First-principles data

Q: What does BLYP give for Au2AgZn (P4/mmm) (at a pressure of 6 GPa)?
A: The V/N is 17.2 Å3/atom.

Task: estimate the PET-MAD-S 1.6 (machine-learned potential) result for InAl3As2SbP (Pm) (remark: without LO-TO splitting).
Answer: highest optical phonon frequency at Γ 372 cm^-1

Q: What does rev-vdW-DF2 give for Ruddlesden-Popper barium orthostannate (I4/mmm)?
A: The V/N is 16.5 Å3/atom.
When Ba2SnO4 (I4/mmm) is measured, the volume is 16.17 Å³/atom (diffraction).

Q: What does HSE06 give for Mg2Sc2Ni (I4/mmm) (+1% biaxial strain in the (001) plane)?
A: The theoretical bandgap is 0.00 eV.